Simulation summary

Q: What does OFR2 give for L10 CoPt (P4/mmm) (+3% biaxial strain in the (001) plane)?
A: The average DOS within approximately ±0.2 eV of the Fermi level is 1.045 states/eV per atom, the Fermi-surface average of v$_{F}$ is 3.681 10⁵ m/s, the degree of spin polarisation around E$_{F}$ is -64.37 %, the maximum local spin moment is 1.978 Bohr magnetons, the total energy per atom referenced to zero strain is 24.84 meV atom⁻¹ and the direction-averaged in-plane stress σ$_{ip}$ (positive for tension) is 9.458 GPa.
Measurements on CoPt (P4/mmm) find an ordered moment of 1.7 μB (for Co, on a powder).

Q: What does DFT-r2SCAN give for Ni$_{2}$RhCr (#22) (biaxial ε$_{∥}$ = +1.2%, (001) plane) (remark: doubtful)?
A: The atomic volume is 12.1 A^3/atom.

Task: estimate the DFT-HSE06 result for Mo$_{2}$Hf$_{3}$C$_{2}$N$_{3}$ (#160) (under an applied pressure of 2.5 GPa).
Answer: atomic volume 11.3 A^3/atom

Q: What does DFT-HSE06 give for Zn$_{3}$N$_{2}$ (#139) (fixed Mn$_{3}$N$_{2}$ cell)?
A: The calculated band gap is 0.00 eV.
In the lab, Zn3N2 (Ia-3) shows an optical gap of 1.28 eV (film, optical transmission).

Task: estimate the DFT-PBEsol result for rock-salt ScSe (#225) (biaxial ε$_{∥}$ = -4.5%, (111) plane).
Answer: atomic volume 19.0 A^3/atom
Measurements on unstrained ScSe (Fm-3m) find a volume of 20.09 Å³/atom (diffraction).

Q: What does DFT-PBEsol give for Al$_{3}$Ru$_{2}$ (#139) (-1.5% uniaxial deformation along [100]) (remark: doubtful: the average over energy may be far from the value at the Fermi level itself, and can even change the other way)?
A: The average DOS within approximately ±0.2 eV of the Fermi level is 0.280 states/eV per atom.

Q: What does rev-vdW-DF2+SOC give for LaHI$_{2}$ (#194)?
A: The m$_{e}$* is 1.34 mₑ.

Task: estimate the PET-MAD-S 1.6 (machine-learned potential) result for Ge$_{2}$MgSSe$_{2}$ (#164) (remark: without LO-TO splitting).
Answer: ω$_{max}$(Γ) 275 cm^-1

Q: What does LMBJ give for NbBiPb$_{2}$O$_{6}$ (#12)?
A: The calculated band gap is 2.55 eV.

Q: What does DFT-HSE06 give for CoLiC$_{4}$O$_{4}$ (#215) (under an applied pressure of 6 GPa)?
A: The atomic volume is 15.3 A^3/atom.

Q: What does DFT-PBEsol give for CoZrSi (#62) (biaxial ε$_{∥}$ = -3%, (100) plane)?
A: The average DOS within approximately ±0.4 eV of the Fermi level is 0.677 states/eV per atom, the total energy per atom referenced to zero strain is 29.55 meV atom⁻¹ and the direction-averaged in-plane stress σ$_{ip}$ (positive for tension) is -10.98 GPa.

Task: estimate the HSE06+D3 result for SnH$_{3}$Br (#36).
Answer: frequency of the lowest Γ-point optical mode (negative values denote imaginary frequencies) 28.55 cm^-1